## Cu1 Ta1 (space group P4/mmm)
GGA-PBE results
elastic Debye temperature: 276.3 K

## Mo1 S2 Se2 W1, 2D sheet, uniaxially strained by +1.6% along a shortest lattice vector
Stillinger-Weber (force field) results
energy relative to the unstrained cell: 2.575 meV/atom
uniaxial stress, positive in tension: 1.713 N/m

## N3 Sc2 Y1 (space group P3̄m1), (101̄0) in-plane biaxial strain of +2%
GGA-PBEsol results
volume: 12.6 Å³ per atom

## Mo1 N2 Zr1 (space group Pnnm), cell parameters taken from MoRuN₂
GGA-PBE results
mean distance to the nearest neighbour: 2.152 Å
mean distance from the Zr site to its 6 nearest neighbours: 2.170 Å

## Mo3 Ta1 (space group Immm)
EAM (force field) results
volume: 16.1 Å³ per atom

## Mo1 Re1 S2 Se2 (space group P6̄m2)
r2SCAN+D3(BJ) results
lattice constant a: 3.195 Å
lattice constant c: 12.69 Å
density: 7.463 g/cm³
mean distance to the nearest neighbour: 2.464 Å
shortest distance from S to its first shell of neighbours: 2.409 Å
longest distance from S to its first shell of neighbours: 2.409 Å

## MgZnS2 (space group Cm)
GGA-PBEsol results
volume: 20.8 Å³ per atom

## Ga1 In1 Te3 (space group R32)
GGA-PBEsol results
remark: doubtful
density of states within about 0.2 eV of the Fermi level: 0.087 states/eV per atom

## Ba2ZrSnO6 (space group P4/mmm), +0.5% uniaxial strain along [100]
WC results
mean electron mass: 0.29 electron masses

## Cu6AlSn (space group Pmm2)
SevenNet-0 (machine-learned potential) results
shear modulus (Hill average): 24.43 GPa
Young's modulus (Hill average): 68.57 GPa

## wurtzite indium mononitride (space group P6₃mc)
GGA-PBE results
remark: doubtful
shear modulus (Hill average): 51.57 GPa
Young's modulus (Hill average): 135.5 GPa
elastic constant C11: 197.2 GPa
elastic constant C12: 94.18 GPa
elastic constant C13: 75.78 GPa
elastic constant C33: 204.7 GPa
experimental value: C12 104 GPa (298 K); InN (P63mc): C11 225 GPa (film, grazing-incidence inelastic x-ray scattering), C13 108 GPa (film, grazing-incidence inelastic x-ray scattering), C33 265 GPa (film, grazing-incidence inelastic x-ray scattering)

## N2 Na1 Ta1 (space group R3̄m)
GGA-PBE results
mean electron mass: 0.34 electron masses